Calculated properties

With rVV10, we obtain for monoclinic In$_2$Ga$_4$TeS$_3$Se$_2$ (space group Cm) a mean atomic volume of 27.1 Å3/atom.
Calculations on monoclinic AlScIn$_2$N$_4$ (space group C2/m) with PET-OMat-S+D3(BJ) (machine-learned potential) yield a K$_0$ of 196 GPa.
Calculations on trigonal TiNbAlC (space group P$\bar{3}$m1) with DFT-r2SCAN yield a crystal density of 5.247 g/cm³, a mean nearest-neighbor separation of 2.329 Å, a cell length a of 3.078 Å, a c of 13.87 Å and a minimum Al–neighbor distance d$_{min}$ of 2.879 Å.
With DFT-PBEsol, we obtain for CdZnO2 (space group P3m1) a lowest optical phonon frequency at Γ (imaginary shown as negative) of 26.02 1/cm, a κ$_l$,avg (300 K) of 5.549 W/(m K), an in-plane (⊥ c) lattice thermal conductivity at 300 K of 6.942 W/(m K) and an average κ$_L$ at 300 K (isotopically pure) of 5.711 W/(m K).
Calculations on rhombohedral ordered CdS$_{0.2}$Te$_{0.8}$ (space group R3m) (+1.6% [1$\bar{1}$00] uniaxial strain) with Stillinger-Weber (force field) yield a mean atomic volume of 32.2 Å3/atom.
With DFT-HSE06, we obtain for monoclinic Tl$_2$BaSn$_2$Te$_4$ (space group C2/m) (-1.5% [010] uniaxial strain) a calculated smallest valence-to-conduction band gap at the same k-point of 1.134 eV.
Calculations on orthorhombic BaSi2 (space group Pnma) with DFT-r2SCAN (remark: doubtful) yield a total (electronic + ionic) dielectric constant of 17.3.
With DFT (LDA), we obtain for CuAu-ordered CuGaSe$_2$ a ΔE$_f$ of -0.45 eV atom⁻¹. Experimentally, CuGaSe2 (I-42d) has a formation enthalpy of -316.6 kJ/mol.
With DFT-PBEsol, we obtain for orthorhombic PtPd$_5$ (space group Cmmm) an average DOS within approximately ±0.2 eV of the Fermi level of 2.009 states/eV per atom, a G$_H$ of 57.18 GPa, an aggregate Young's modulus Y (VRH) of 157.8 GPa, a Poisson's ratio (Voigt–Reuss–Hill average) of 0.380, a longitudinal acoustic velocity (polycrystalline average) of 4.627 km s⁻¹ and a polycrystalline shear wave velocity of 2.037 km s⁻¹.
Calculations on Hg4SSe3 (space group Cm) (on the lattice of Cd4SSe3) with DFT (LDA) yield a calculated electronic band gap of 0.00 eV.
With DFT-r2SCAN, we obtain for monoclinic Tl$_2$ThSnS$_4$ (space group P2/m) a lowest optical phonon frequency at Γ (imaginary shown as negative) of 23.93 1/cm, an average high-frequency dielectric constant of 8.533 and an orientationally averaged refractive index in the long-wavelength limit of 2.921.
With GW (G0W0 from LDA), we obtain for NaCl-type MgSe ((001)-plane biaxial strain: -3%) a calculated smallest valence-to-conduction band gap at the same k-point of 3.728 eV. Experiment gives unstrained MgSe (zinc blende, F-43m) a band gap of 4.05 eV (300 K).
Calculations on tetragonal Rb$_2$CaBr$_2$I$_2$ (space group I4/mmm) with SevenNet-0 (machine-learned potential) yield a K$_0$ of 13 GPa.
Calculations on orthorhombic Ag$_3$TaSe$_2$Te$_2$ (space group Cmm2) with DFT-r2SCAN yield a ΔE$_f$ of -0.39 eV atom⁻¹.
With PET-OMat-S (machine-learned potential), we obtain for tetragonal ScAlSn (space group I4/mmm) a G$_H$ of 26.95 GPa, an aggregate Young's modulus Y (VRH) of 71.40 GPa, a C$_{11}$ of 110.0 GPa, a C$_{12}$ of 57.55 GPa, a C$_{13}$ of 33.18 GPa and a C$_{33}$ of 142.7 GPa.
Calculations on tetragonal NbVO$_5$ (space group P4/nmm) with DFT-HSE06 yield a calculated electronic band gap of 3.16 eV.
With DFT (LDA), we obtain for rhombohedral InGa$_4$N$_2$As$_3$ (space group R3m) an average DOS within approximately ±0.2 eV of the Fermi level of 0.096 states/eV per atom.
Calculations on monoclinic PbSnSTe (space group P2$_1$/m) with DFT (LDA) yield a mean atomic volume of 27.3 Å3/atom.
Calculations on SnPtSe4 (space group Imma) with DFT (LDA) yield a mean atomic volume of 24.1 Å3/atom.
With SevenNet-0 (machine-learned potential), we obtain for Rb2CsIrO6 (space group Fm-3m) (remark: without LO-TO splitting) an ω$_{max}$(Γ) of 692 1/cm.
With DFT-PBEsol, we obtain for rhombohedral CaHfO$_3$ (space group R$\bar{3}$) a calculated electronic band gap of 4.97 eV.
With SevenNet-0 (machine-learned potential), we obtain for tetragonal CaLa$_2$Hg$_3$ (space group P4/mmm) a ΔE$_f$ of -0.52 eV atom⁻¹.
With DFT-HSE06, we obtain for Sn3SiCGe3 (space group Amm2) a mean atomic volume of 23.7 Å3/atom.
Calculations on InAlGa2As4 (space group I-4) with PBE0 yield a highest Γ-point phonon frequency of the simulation cell of 347.9 1/cm and an energy relative to the composition-weighted average of InGa$_3$As$_4$ and InAl$_3$As$_4$ in their I$\bar{4}$2m forms of 1.589 meV per atom.
With DFT-r2SCAN, we obtain for L10 PtMn (+0.8% [001] uniaxial strain) (remark: doubtful: the run may have ended in a false, metastable or unconverged electronic or spin state) a cell length a of 2.832 Å and a c of 3.690 Å. In experiments on unstrained PtMn (P4/mmm), a = 2.726, c = 3.712 Å (diffraction).
With SCAN+rVV10, we obtain for monoclinic TeBr$_3$ (space group Cm) a mean atomic volume of 33.7 Å3/atom.
Calculations on InAlSb2 (space group R3m) with DFT-r2SCAN yield a mean atomic volume of 32.3 Å3/atom.
Calculations on KNa2P (space group R3m) with DFT-PBEsol yield a lowest optical phonon frequency at Γ (imaginary shown as negative) of 77.80 1/cm.
With DFT-PBEsol, we obtain for Sc4PTe4 (space group C2/m) a lowest optical phonon frequency at Γ (imaginary shown as negative) of 67.40 1/cm.
Calculations on trigonal ScAgTe$_2$ (space group P$\bar{3}$m1) with DFT (LDA) yield a ΔE$_f$ of -0.79 eV atom⁻¹.
With N12, we obtain for tetragonal InSe (space group I4/mcm) a mean atomic volume of 27.3 Å3/atom.
Calculations on monoclinic CaPbCdO$_2$Br$_2$ (space group Cm) with DFT-PBEsol yield a G$_H$ of 16.26 GPa, an aggregate Young's modulus Y (VRH) of 43.22 GPa, a Poisson's ratio (Voigt–Reuss–Hill average) of 0.329, a longitudinal acoustic velocity (polycrystalline average) of 3.236 km s⁻¹ and a polycrystalline shear wave velocity of 1.633 km s⁻¹.